Mg2SbN (space group P63/mmc) | r²SCAN+rVV10 | volume: 16.5 Å^3/atom
HfTi2Ge (space group Cmcm) | r2SCAN meta-GGA | volume: 17.7 Å^3/atom
BaFe2O4 (space group Cmc21) | r2SCAN meta-GGA | volume: 15.4 Å^3/atom [observed: volume 15.47 Å³/atom (diffraction)]
Bi5Zr2O12 (space group C2/m) | r2SCAN meta-GGA | volume: 15.4 Å^3/atom
Hf5Ge2Sb2 (space group Cmce) | r2SCAN meta-GGA | volume: 20.6 Å^3/atom
RbErZnSe3 (space group Cmcm) | r2SCAN meta-GGA | volume: 28.4 Å^3/atom
Hg2GeSiAs4 (space group I-4) | r2SCAN meta-GGA | volume: 24.7 Å^3/atom
Sr2CuGeSi2 (space group Pmm2) | r²SCAN+rVV10 | volume: 22.7 Å^3/atom
Sn3S2Cl2 (space group C2/m) | optB86b-vdW | volume: 27.0 Å^3/atom
ZnSnF4 (space group Cmc21) | r²SCANh | volume: 14.3 Å^3/atom
CuMg2V2O8 (space group P21/c) | r²SCAN+U | volume: 11.1 Å^3/atom
AgZn2AlS4 (space group I-42m) | r2SCAN meta-GGA | volume: 20.4 Å^3/atom